Computed values

Formula; Space group; Case; Theory; Remark; Result; expt.
ScTaPd2Sn2; R3m; (11-20) surface, 4.5 Å film; PBE; -; surface energy σ 1.4 J m⁻²; -
Sb4S3SeTe2; -; Pb_Sb center (site 3 of 4) in a sheet, 1 in 16; PW91; doubtful; workfunction 5.1 eV; -
InGaAlAsSb2; C222; -; PBE+D3(BJ); -; computed energy gap 0.0 eV; -
Nb2Cr2CN; P21/m; (010) surface, 7.6 Å film; r²SCAN; doubtful; workfunction 3.9 eV; -
ordered Sn0.5Ge0.5; #69; -; LDA; -; enthalpy of formation 0.2 eV/atom; -
VMoN2; P-3m1; (10-10) surface, 7.2 Å film; PBE; -; workfunction 4.4 eV; -
TiNbSiGe; #8; -; PET-OMat-S (machine-learned potential); without LO-TO splitting; highest Γ-point phonon frequency 396 cm^-1; -
Ga2AlBAs4; #6; -; mBJ; -; electron effective mass m* 0.24 m_0; -
TaCoSb; F-43m; neutral Ta vacancy, 24-atom cell, from the pure elements; PBE; -; energy of formation -2.9 eV; -
Ga2NP; #160; neutral P_i center, 28-atom cell; PBE; -; largest displacement of a host atom 0.981 Å; -
ordered Hf0.5Zr0.5C; #59; neutral V_Zr center, 32-atom cell; LDA; -; density of states within about 0.4 eV of the Fermi energy 0.256 states/eV per atom; -
CoCuO4; #65; (1 0 0)-oriented surface, 6.0 Å film; PBEsol; -; "mean NN distance 1.804 Å; slab thickness between the outermost nuclei 5.481 Å; minimum interatomic distance 1.724 Å"; -
NaCl-type ScSb; -; (0 0 1)-oriented surface, 5.9 Å film; PBE; -; "mean NN distance 2.922 Å; slab thickness between the outermost nuclei 3.331 Å; minimum interatomic distance 2.922 Å"; -
chalcopyrite MgSiN2; #122; (1 1 0)-oriented surface, 4.9 Å film; TPSS; -; IP 5.0 eV; -
monoclinic AlNbO4; -; (1 0 0)-oriented surface, 17.4 Å film; HSE06@PBE; -; conduction band minimum below the vacuum level 3.7 eV; -
YGa2N3; #156; neutral V_Y center, 24-atom cell, from the pure elements; PBEsol; doubtful: it includes the strain energy of another functional's geometry; energy of formation 4.4 eV; -
GeSi2N4; #11; Ga_Ge center, 1 in 4; PBEsol; -; "a 7.751 Å; b 2.966 Å; lattice parameter c 7.824 Å; average distance from the impurity site to the 4 nearest atoms 1.877 Å; change in average atomic volume 0.847 %"; -
MoW2VS8; Pmm2; -; PET-OMAD-S (machine-learned potential); doubtful: it includes the strain energy of another functional's geometry; enthalpy of formation -1.0 eV/atom; -
ordered Mg0.6Cd0.4O; #71; (0 1 0)-oriented surface, 4.4 Å film; PBEsol; -; IP 5.1 eV; -
WSSe; #164; -; r²SCAN; -; electron effective mass m* 0.49 m_0; -
Pt4SeS7; -; neutral S vacancy (site 3 of 3) in a sheet, 36-atom cell; PBE; doubtful; IP 5.9 eV; -
Zn2SiGeAs4; #82; -; r²SCAN; -; "v_t (polycrystal) 3.033 km/s; Debye temperature (elastic) 357.3 K"; -
ordered MgS0.6Se0.4; #8; (0 1 0)-oriented surface, 6.1 Å film; HSE06; -; computed minimum direct band gap 3.790 eV; -
hcp Cd; #194; -; PET-MAD-S 1.6 (machine-learned potential); doubtful: it relaxed to a cell whose proportions differ from the given one's by over 8%; atomic volume 22 A^3/atom; volume = 21.59 Å³/atom (diffraction)
KFeTe2; #15; Ni_Fe center, under +3% of biaxial strain in the (010) plane, 1 in 8; PBE; -; "net μ_spin per cell 2 μB; maximum site-projected spin moment 2.952 μB"; -
β-BaZn2As2; #139; P_As center, 1 in 10; r²SCAN; -; density of states within about 0.4 eV of the Fermi energy 0.031 states/eV per atom; -
Ba2ZrSnO6; #123; neutral V_O center (next to 2 Sn), 30-atom cell, from the pure elements; r²SCAN; -; energy of formation 5.0 eV; -
GeSb2Se2Te2; #160; nanosheet, 1 layer; PBEsol; doubtful; conduction band minimum below the vacuum level 4.1 eV; -
Pd4ZrSi; #174; -; PET-OMAD-S (machine-learned potential); -; atomic volume 15 A^3/atom; -
CdAs2O6; #162; (11-20)-oriented surface, 9.8 Å film; MACE-MPA-0 (machine-learned potential); -; surface energy σ 0.9 J m⁻²; -
BeCd4Se2Te3; #8; (0 1 0)-oriented surface, 6.5 Å film; LAK; doubtful: it includes the strain energy of another functional's geometry; surface energy σ 0.3 J m⁻²; -
NaCl-type CrTe; -; (0 0 1)-oriented surface, 14.3 Å film; r2SCAN+rVV10; -; workfunction 4.4 eV; -